Simulation summary

Calculations on the silver magnesium gallium selenide AgMg2GaSe4 (I-42m) (atoms: as cut, against: ZnSe) with DD-RSH-CAM yield a calculated band gap by DD-RSH-CAM of 3.18 eV.
With DD-RSH-CAM, we obtain for ilmenite-type TlSbO3 a calculated band gap by DD-RSH-CAM of 3.99 eV.
Calculations on the bismuth indium sulfide Bi2In4S9 (P2_1/m) with DD-RSH-CAM yield a calculated band gap by DD-RSH-CAM of 2.66 eV.
When AgGaTe2 (I-42d) is measured, the band gap is 1.32 eV. Calculations on AgGaTe2 (silver gallium ditelluride) (I-42d) with DD-RSH-CAM yield a calculated band gap by DD-RSH-CAM of 1.54 eV.
Calculations on Cu2MgGeSe4 (I-42m) with DD-RSH-CAM yield a calculated band gap by DD-RSH-CAM of 1.97 eV.
Calculations on BeZnSi2N4 (Pc) with DD-RSH-CAM yield a calculated band gap by DD-RSH-CAM of 6.86 eV.
Calculations on ZnBeGe2N4 (Pc) with DD-RSH-CAM yield a calculated band gap by DD-RSH-CAM of 4.61 eV.
Calculations on ZnIn2GeN4 (I-42m) with DD-RSH-CAM yield a calculated band gap by DD-RSH-CAM of 1.69 eV.